orthorhombic Al2LiNaSe4 (C222_1, No. 20); MACE-MPA-0 (machine-learned potential); Voigt–Reuss–Hill shear modulus: 8.22 GPa; E_Hill: 22.48 GPa; isotropic Poisson ratio (VRH): 0.368; longitudinal acoustic velocity (polycrystalline average): 3.509 km s⁻¹; transverse sound velocity v_t of the polycrystalline aggregate: 1.604 km s⁻¹; θ_D from elastic constants: 181.8 K
rhombohedral InLaNi2O6 (R3, No. 146); PET-OMat-S (machine-learned potential); Voigt–Reuss–Hill shear modulus: 52.37 GPa; E_Hill: 137.1 GPa; C11: 214.8 GPa; C12: 107.5 GPa; C13: 77.86 GPa; C33: 148.5 GPa
CdTe; GGA-PBEsol; Voigt–Reuss–Hill shear modulus: 14.09 GPa; E_Hill: 37.99 GPa; C11: 53.09 GPa; C12: 36.02 GPa; C44: 19.71 GPa; vs expt.: shear modulus = 14 GPa (polycrystal, 298 K), Young's modulus = 37 GPa (zincblende), C11 = 53.3 GPa (zinc blende), C12 = 37.4 GPa (293 K), C44 = 20.18 GPa (single crystal, 300 K)
rhombohedral Co3Ru2Si10 (R-3m, No. 166); PET-OMat-S (machine-learned potential); Voigt–Reuss–Hill shear modulus: 54.29 GPa; E_Hill: 145.9 GPa; C11: 211.6 GPa; C12: 112.5 GPa; C13: 125.5 GPa; C33: 258.1 GPa
monoclinic CdCuO4Zn2 (Pm, No. 6); SevenNet-0 (machine-learned potential); Voigt–Reuss–Hill shear modulus: 25.45 GPa; E_Hill: 71.20 GPa; isotropic Poisson ratio (VRH): 0.399; longitudinal acoustic velocity (polycrystalline average): 5.114 km s⁻¹; transverse sound velocity v_t of the polycrystalline aggregate: 2.097 km s⁻¹; θ_D from elastic constants: 298.3 K
trigonal ordered In0.25Ga0.75S (P3m1, No. 156); PET-MAD-S 1.6+D3(BJ) (machine-learned potential); Voigt–Reuss–Hill shear modulus: 21.37 GPa; E_Hill: 53.89 GPa; C11: 107.8 GPa; C12: 35.43 GPa; C13: 12.79 GPa; C33: 43.24 GPa
monoclinic As2BIn3P2 (Cm, No. 8); PET-MAD-S 1.6 (machine-learned potential); Voigt–Reuss–Hill shear modulus: 27.80 GPa; E_Hill: 73.61 GPa; isotropic Poisson ratio (VRH): 0.324; H_V (empirical estimate): 4.198 GPa; longitudinal acoustic velocity (polycrystalline average): 4.545 km s⁻¹; transverse sound velocity v_t of the polycrystalline aggregate: 2.320 km s⁻¹
trigonal CTaZr (P3m1, No. 156); MACE-MPA-0 (machine-learned potential); Voigt–Reuss–Hill shear modulus: 48.86 GPa; E_Hill: 132.9 GPa; C11: 298.9 GPa; C12: 97.81 GPa; C13: 89.44 GPa; C33: 273.3 GPa
tetragonal ordered InP0.5As0.5 (P-4m2, No. 115); PET-OMAD-S+D3(BJ) (machine-learned potential); Voigt–Reuss–Hill shear modulus: 27.81 GPa; E_Hill: 72.89 GPa; C11: 109.2 GPa; C12: 31.81 GPa; C13: 52.10 GPa; C33: 86.90 GPa
RbYS2 (R-3m); GGA-PBEsol; Voigt–Reuss–Hill shear modulus: 28.79 GPa; E_Hill: 71.59 GPa; C11: 90.15 GPa; C12: 24.85 GPa; C13: 26.37 GPa
cubic perovskite O3PbTi; PET-OMat-S (machine-learned potential); Voigt–Reuss–Hill shear modulus: 89.18 GPa; E_Hill: 227.7 GPa; C11: 277.3 GPa; C12: 116.2 GPa; C44: 95.48 GPa; isotropic Poisson ratio (VRH): 0.277; vs expt.: C11 = 234 GPa (cubic paraelectric, 783 K), C44 = 62 GPa (cubic paraelectric, 783 K); O3PbTi (P4mm): Young's modulus = 81 GPa (298 K); O3PbTi (perovskite, P4mm): Poisson's ratio = 0.2 (ceramic, approximate)
fluorite CdF2, in the unit cell of CaF2; GGA-PBEsol; Voigt–Reuss–Hill shear modulus: 28.09 GPa; E_Hill: 76.83 GPa; C11: 170.2 GPa; C12: 59.93 GPa; C44: 17.25 GPa; vs expt.: unstrained CdF2 (Fm-3m): shear modulus = 33 GPa; unstrained CdF2 (fluorite, Fm-3m): C11 = 186 GPa (single crystal, 300 K, ultrasonic), C12 = 68 GPa (single crystal, 300 K, ultrasonic), C44 = 21.75 GPa (single crystal, 300 K, ultrasonic)
TaNb3P4 (C2); PET-OMAD-S (machine-learned potential); Voigt–Reuss–Hill shear modulus: 97.26 GPa; E_Hill: 247.9 GPa; isotropic Poisson ratio (VRH): 0.274; longitudinal acoustic velocity (polycrystalline average): 6.333 km s⁻¹; transverse sound velocity v_t of the polycrystalline aggregate: 3.533 km s⁻¹; θ_D from elastic constants: 469.2 K
KSnPBr2 (P-6m2); GGA-PBEsol; Voigt–Reuss–Hill shear modulus: 8.08 GPa; E_Hill: 22.06 GPa; C11: 36.11 GPa; C12: 28.30 GPa; C13: 14.61 GPa; C33: 57.03 GPa
orthorhombic BC2P (P222_1, No. 17); MACE-MPA-0 (machine-learned potential); Voigt–Reuss–Hill shear modulus: 107.3 GPa; E_Hill: 264.3 GPa
tetragonal BrCs2GeI5 (I4mm, No. 107); LDA; Voigt–Reuss–Hill shear modulus: 7.35 GPa; E_Hill: 19.40 GPa; C11: 30.98 GPa; C12: 9.14 GPa; C13: 14.49 GPa; C33: 23.84 GPa
trigonal AlGeHSr (P3m1, No. 156); PET-OMAD-S (machine-learned potential); Voigt–Reuss–Hill shear modulus: 38.20 GPa; E_Hill: 91.48 GPa; C11: 131.3 GPa; C12: 39.77 GPa; C13: 23.06 GPa; C33: 59.17 GPa
tetragonal Ba2O6ScTa (P4/mmm, No. 123), P4/mmm ordered phase, 67% dissimilar pairs; MACE-MPA-0 (machine-learned potential); Voigt–Reuss–Hill shear modulus: 91.72 GPa; E_Hill: 227.0 GPa; maximum zone-centre phonon frequency ω_max of the modelled cell: 776.4 1/cm; energy relative to the ordered Pmm2 structure: -28.69 meV per atom; isotropic Poisson ratio (VRH): 0.237; longitudinal acoustic velocity (polycrystalline average): 6.227 km s⁻¹
Co4Rh3Al7 (P3m1); SevenNet-l3i5 (machine-learned potential); Voigt–Reuss–Hill shear modulus: 45.71 GPa; E_Hill: 124.2 GPa; C11: 190.8 GPa; C12: 111.4 GPa; C13: 118.8 GPa; C33: 257.9 GPa
beta-Si3N4 (P63/m), started as P63/m; non-SCC DFTB (tight binding); Voigt–Reuss–Hill shear modulus: 106.3 GPa; E_Hill: 286.6 GPa; C11: 457.5 GPa; C12: 275.1 GPa; C13: 188.5 GPa; C33: 622.8 GPa; vs expt.: shear modulus = 123 GPa (β), Young's modulus = 310 GPa (β, ceramic, isotropic polycrystal), C11 = 438 GPa (β, ceramic, single-crystal constants from X-ray elastic constants via Kröner model, gas-pressure sintered, X-ray diffraction sin²ψ), C12 = 195 GPa (β, single crystal), C13 = 127 GPa (β, single crystal), C33 = 574 GPa (single crystal, Brillouin scattering)
monoclinic As4LaRu4Y (C2/m, No. 12); MACE-MPA-0 (machine-learned potential); Voigt–Reuss–Hill shear modulus: 55.64 GPa; E_Hill: 145.3 GPa; isotropic Poisson ratio (VRH): 0.306; longitudinal acoustic velocity (polycrystalline average): 4.858 km s⁻¹; transverse sound velocity v_t of the polycrystalline aggregate: 2.568 km s⁻¹; θ_D from elastic constants: 324.1 K
cubic Ba2O6RuTi (Fm-3m, No. 225); SevenNet-0 (machine-learned potential); Voigt–Reuss–Hill shear modulus: 72.06 GPa; E_Hill: 186.5 GPa; isotropic Poisson ratio (VRH): 0.294; longitudinal acoustic velocity (polycrystalline average): 6.160 km s⁻¹; transverse sound velocity v_t of the polycrystalline aggregate: 3.326 km s⁻¹; θ_D from elastic constants: 467.1 K
orthorhombic As2Ga2InSb (Imm2, No. 44); r²SCAN (remark: doubtful); Voigt–Reuss–Hill shear modulus: 34.72 GPa; E_Hill: 86.54 GPa; isotropic Poisson ratio (VRH): 0.246; H_V (empirical estimate): 5.243 GPa; longitudinal acoustic velocity (polycrystalline average): 4.336 km s⁻¹; transverse sound velocity v_t of the polycrystalline aggregate: 2.515 km s⁻¹
cubic PbHfO3 (Pm-3m), started as Pmmm; GGA-PBE; Voigt–Reuss–Hill shear modulus: 86.05 GPa; E_Hill: 220.1 GPa; C11: 324.5 GPa; C12: 86.47 GPa; C44: 69.11 GPa
Na2TaNbO6 (R-3); MACE-MPA-0 (machine-learned potential); Voigt–Reuss–Hill shear modulus: 52.51 GPa; E_Hill: 139.3 GPa; C11: 252.2 GPa; C12: 68.05 GPa; C13: 81.51 GPa; C33: 236.2 GPa
tetragonal ordered InP0.5Sb0.5 (P-4m2, No. 115); PBEsol+D3(BJ)-ATM (remark: doubtful); Voigt–Reuss–Hill shear modulus: 22.44 GPa; E_Hill: 59.53 GPa; C11: 88.51 GPa; C12: 36.87 GPa; C13: 45.74 GPa; C33: 79.80 GPa
cubic BaCl2 (Fm-3m, No. 225), in the unit cell of SrCl2; GGA-PBEsol; Voigt–Reuss–Hill shear modulus: 14.72 GPa; E_Hill: 40.77 GPa; C11: 84.52 GPa; C12: 45.97 GPa; C44: 12.28 GPa
rhombohedral B2HgO6Zr (R-3, No. 148); MACE-MPA-0 (machine-learned potential); Voigt–Reuss–Hill shear modulus: 27.19 GPa; E_Hill: 75.42 GPa; C11: 214.4 GPa; C12: 104.2 GPa; C13: 75.46 GPa; C33: 120.5 GPa
antiperovskite Fe2NNi2 (P4/mmm, No. 123); MACE-MPA-0 (machine-learned potential); Voigt–Reuss–Hill shear modulus: 87.59 GPa; E_Hill: 226.0 GPa; C11: 261.6 GPa; C12: 110.7 GPa; C13: 120.9 GPa; C33: 429.6 GPa
rhombohedral HgMgSeTe (R3m, No. 160); SevenNet-0 (machine-learned potential); Voigt–Reuss–Hill shear modulus: 12.05 GPa; E_Hill: 32.68 GPa; C11: 54.70 GPa; C12: 29.50 GPa; C13: 27.15 GPa; C33: 63.53 GPa
orthorhombic AlGaPSb (Pmm2, No. 25); r²SCAN; Voigt–Reuss–Hill shear modulus: 41.65 GPa; E_Hill: 104.1 GPa; isotropic Poisson ratio (VRH): 0.249; H_V (empirical estimate): 6.289 GPa; longitudinal acoustic velocity (polycrystalline average): 5.437 km s⁻¹
trigonal CdH2O2 (P-3m1, No. 164); PBE+D3(BJ); Voigt–Reuss–Hill shear modulus: 23.78 GPa; E_Hill: 61.37 GPa; C11: 109.8 GPa; C12: 52.97 GPa; C13: 23.60 GPa